First-principles data

r²SCAN gives CePd2Al3 (space group #191) a crystal density of 6.63 g/cc, a cohesive energy of 4.69 eV per atom and a density of states at the Fermi energy of 0.587 per eV per atom. GGA-PBE gives K2HfS3 (space group Cmc21) a magnetic moment per atom of 0.0 μB per atom. r2SCAN+D4 gives GaSe3S3Cl3 (space group #2) a calculated band gap E_g of 2.1 eV. r²SCAN gives BaBeGe2Te6 (space group #1) a volume per atom of 33 Å^3/atom. r²SCAN gives Mn7ThO12 (space group Im-3) a maximum local magnetic moment of 3.55 μB, a net magnetization of 1.61 T and a Fermi-level spin polarization magnitude of 100 %. r²SCAN gives MnRh2Se4 (space group #227) a maximum local magnetic moment of 4.13 μB, a net magnetization of 0.00 T and an energy of the lowest non-ferromagnetic order relative to the ferromagnetic state of -74 meV per magnetic atom. Measurements on BiFeO3 (R3c) find a saturation magnetisation of 0.0146 T (nanostructure, 300 K, weak ferromagnetism, nanocrystalline film, from hysteresis loop). Measurements on BiFeO3 (R3c) find an ordered moment of 3.9 μB (for Fe, give or take 0.2, including the spin that spreads onto neighbouring oxygen, at 5 K, by inelastic neutron scattering, on a single crystal). r2SCAN+U predicts that BiFeO3 (bismuth ferrite) (space group #62) has a maximum local magnetic moment of 3.82 μB, a net magnetization of 0.00 T and an energy of the lowest non-ferromagnetic order relative to the ferromagnetic state of -131.5 meV per magnetic atom. r²SCAN gives Rh2GaBi (space group #194) a K_0 of 148 GPa. r²SCAN predicts that Mn2WSi (space group #225) has a magnetic moment per atom of 0.0 μB per atom. r²SCAN gives Li3BiO4 (space group I4/mmm) an electronic contribution to the dielectric constant from r2SCAN of 4.77. r2SCAN+rVV10 predicts that Cs2CuMnF6 (space group #139) has an exchange splitting of the conduction band minimum of 3.08 eV. r2SCAN+rVV10 predicts that half-Heusler YPdSb has a magnetic moment per atom of 0.0 μB per atom.